First-principles data

Calculations on TaNb2Ru3Ni3Cu3 (space group P-1) with N12 yield a mean atomic volume of 13 Å^3/atom. With DFT-r2SCAN, we obtain for Ir1 Ru1 Si4 Ti4 (space group C2/m) a mean atomic volume of 15 Å^3/atom. With DFT-r2SCAN, we obtain for Hf1 Mn1 Ti4 (space group C2/m) (-3.6% biaxial strain in the (001) plane) a mean atomic volume of 16 Å^3/atom. Calculations on C1 Si3 (space group C2/m) with GFN1-xTB (tight binding) yield a mean atomic volume of 16 Å^3/atom. Calculations on Cd3 S2 Te2 Zn1 (space group P3m1) (at 4.5 GPa) with Stillinger-Weber (force field) yield a mean atomic volume of 26 Å^3/atom. Calculations on Mg2 S1 Te3 Zn2 (space group Pmm2) (+1% uniaxial strain along [100]) with DFT-PBEsol yield a mean atomic volume of 28 Å^3/atom. With MACE-MPA-0 (machine-learned potential), we obtain for wurtzite zinc telluride a mean atomic volume of 30 Å^3/atom. When ZnTe (P63mc) is measured, the volume is 27.59 Å³/atom (diffraction). With DFT-PBEsol, we obtain for Nd2 P1 Sb1 (space group P4/mmm) (remark: not the ground state) a mean atomic volume of 28 Å^3/atom. Calculations on Ag1 As1 Cl6 Cs1 (space group C2) with DFT-HSE06 yield a mean atomic volume of 35 Å^3/atom. Calculations on Al1 N8 Sc7 (space group P4/mmm) with PET-OMAD-S (machine-learned potential) yield a mean atomic volume of 11 Å^3/atom. With SCAN+rVV10, we obtain for Se3 Te1 V2 (space group P-6m2) a mean atomic volume of 22 Å^3/atom. With optB88-vdW, we obtain for CsKYInCl6 (space group R3) a mean atomic volume of 33 Å^3/atom. Calculations on Al3 As4 Ga5 Sb4 (space group Amm2) (+3% uniaxial strain along [100]) with PET-OMat-S (machine-learned potential) yield a mean atomic volume of 27 Å^3/atom. With r2SCAN+D3(BJ), we obtain for Ba2H3Br (space group P-3m1) a mean atomic volume of 21 Å^3/atom. As measured, it has a volume of 21.56 Å³/atom (diffraction). Calculations on Ag1 In1 S3 Zn1 (space group Cm) with optB88-vdW yield a mean atomic volume of 24 Å^3/atom. Calculations on zinc-blende AlAs (space group F-43m) (-1.5% uniaxial strain along [110]) with DFT-PBEsol yield a mean atomic volume of 23 Å^3/atom. When unstrained AlAs (F-43m) is measured, the volume is 22.67 Å³/atom (diffraction). With rev-vdW-DF2, we obtain for Bi2 S2 Te1 (space group C2/m) (-1.5% uniaxial strain along [100]) a mean atomic volume of 29 Å^3/atom. With MACE-MPA-0 (machine-learned potential), we obtain for diindium trioxide (space group Pbcn) a mean atomic volume of 13 Å^3/atom. Experiment gives In2O3 (R-3c) a volume of 12.61 Å³/atom (diffraction). Calculations on La1 Ni2 O1 P1 (space group Cmcm) with DFT-r2SCAN yield a mean atomic volume of 14 Å^3/atom. Calculations on Al1 In2 N1 P2 (space group P3m1) with PET-MAD-S 1.6 (machine-learned potential) yield a mean atomic volume of 20 Å^3/atom. With DFT (LDA), we obtain for Au3 In1 (space group Pm-3m) a mean atomic volume of 18 Å^3/atom. Experiment gives Au3 In1 (Pmmn) a volume of 17.98 Å³/atom (diffraction). Calculations on Mg2 Se4 Si1 (space group Fd-3m) with optB88-vdW yield a mean atomic volume of 23 Å^3/atom. With PET-MAD-S 1.6+D3(BJ) (machine-learned potential), we obtain for Cu1 S7 Sn1 Y3 (space group P6_3) a mean atomic volume of 21 Å^3/atom. Calculations on Ga3 In1 N4 (space group R3m) with GFN1-xTB (tight binding) yield a mean atomic volume of 14 Å^3/atom.